Calculated properties

Within LDA, Hf4Ni7Ge6 [Im-3m] (+0.8% uniaxial strain along [001]) is found to have a calculated band gap E_g of 0.0 eV.
face-centered cubic platinum was studied in PBE, where its bulk modulus equals 246 GPa. In experiments on Pt (Fm-3m), the bulk modulus is 279 GPa.
ordered Hg0.5Zn0.5S [P3m1, no. 156] ((10-10) in-plane biaxial strain of -1%) was studied in PBE+D3(BJ), where its strain-induced change in total energy equals 1.240 meV per atom and its average of the two in-plane principal stresses (tension taken as positive) equals -0.814 GPa.
Ti5Nb2C3N4 [R3m, no. 160] (pressure: 8 GPa) was studied in PBE, where its cell volume per atom equals 10 Å³/atom.
SrTiO3 (strontium titanate) [P4mm, no. 99] ((001)-plane biaxial strain: +1.6%, cell clamped out of plane) was studied in r²SCAN (remark: doubtful), where its directional harmonic mean hole mass ⟨1/m_h*⟩⁻¹ equals 1.195 m₀.
Within r²SCAN, ordered In0.5Al0.5Sb [R3m, no. 160] (-2% uniaxial strain parallel to [0001]) is found to have a conduction-band effective mass of 0.06 m₀.
Ti6MgAlC2 [P4/mmm, no. 123] was studied in PW91, where its mean density of states in a window of roughly ±0.2 eV centred on E_F equals 0.581 states/eV per atom.
Within PBE+D3(BJ), ordered GaTe0.75Se0.25 [P3m1, no. 156] (remark: without LO-TO splitting) is found to have a highest optical phonon frequency at Γ of 291 cm^-1.
Pb3Ge5 [Pm, no. 6] was studied in MS2, where its mean density of states in a window of roughly ±0.2 eV centred on E_F equals 0.290 states/eV per atom.
Al2InN3 [P-3m1, no. 164] ((0001) in-plane biaxial strain of -2%) was studied in PBEsol+D3, where its directional harmonic mean hole mass ⟨1/m_h*⟩⁻¹ equals 0.668 m₀.
TaNb6C7 [R-3m, no. 166] (+2% uniaxial strain parallel to [11-20]) was studied in PBE, where its mean density of states in a window of roughly ±0.4 eV centred on E_F equals 0.375 states/eV per atom, its strain-induced change in total energy equals 6.195 meV per atom and its uniaxial stress σ (positive in tension) equals 8.824 GPa.
ordered Na3.5Li0.5B2O5 [P1, no. 1] ((001) in-plane biaxial strain of +2%) was studied in SevenNet-l3i5 (machine-learned potential), where its strain-induced change in total energy equals 1.499 meV per atom and its average of the two in-plane principal stresses (tension taken as positive) equals 0.743 GPa.
A two-dimensional (2D) nanosheet of BiSbSeTe2 (+3% in-plane uniaxial strain perpendicular to the shortest lattice vector) was studied in GLLB-SC, where its conduction-band effective mass equals 0.11 m₀.
BiTe (bismuth monotelluride) [R-3m, no. 166] was studied in PBE, where its cell volume per atom equals 34 Å³/atom. Measurements on BiTe (P-3m1) find a volume of 33.94 Å³/atom (diffraction).
A sheet of WSeTe (+1% biaxial strain in its plane) was studied in PBE (remark: doubtful), where its E_vac − E_CBM equals 4.1 eV.
Within r²SCAN, TiMoCN [R3m, no. 160] is found to have a mean density of states in a window of roughly ±0.2 eV centred on E_F of 0.371 states/eV per atom and a mean Fermi speed of 5.471 10⁵ m/s.
hexagonal Laves phase ZrOs2 ((0001) in-plane biaxial strain of +2.4%) was studied in PET-MAD-S 1.6 (machine-learned potential), where its cell volume per atom equals 17 Å³/atom. Measurements on unstrained ZrOs2 (P63/mmc) find a volume of 16.57 Å³/atom (diffraction).
Within PBE+U, V6Ag3O13 [C2/m, no. 12] is found to have a maximum site-projected spin moment of 1.530 μB.
Within PBE, Ti (titanium) [Fm-3m, no. 225] is found to have a bulk modulus of 107 GPa. Experiment gives Ti (P63/mmc) a bulk modulus of 110 GPa (polycrystal, 99.0% Ti, annealed bar).
Within PET-OMat-S (machine-learned potential), CoCu2Al [Immm, no. 71] ((001) in-plane biaxial strain of -0.75%) is found to have a strain-induced change in total energy of 1.369 meV per atom and an average of the two in-plane principal stresses (tension taken as positive) of -2.531 GPa.
Within r²SCAN, TiPtSi4 [Amm2, no. 38] is found to have a cell volume per atom of 14 Å³/atom.
ordered Ga0.75Al0.25N [P3m1, no. 156] was studied in HSE06@PBE, where its calculated minimum direct band gap equals 3.630 eV. Experimentally, Ga0.75Al0.25N (alloy, P63mc) has a band gap of 3.95 eV (film, 106 nm, 300 K, spectroscopic ellipsometry).
Within PET-OMAD-S (machine-learned potential), ordered Cd0.5Hg0.5Se0.5Te0.5 [I-4m2, no. 119] is found to have a cell volume per atom of 31 Å³/atom.
Within PBEsol, PbZrO3 (lead zirconate) [P4mm, no. 99] (remark: doubtful: it includes the strain energy of another functional's geometry) is found to have a formation energy from the elements of -2.6 eV per atom.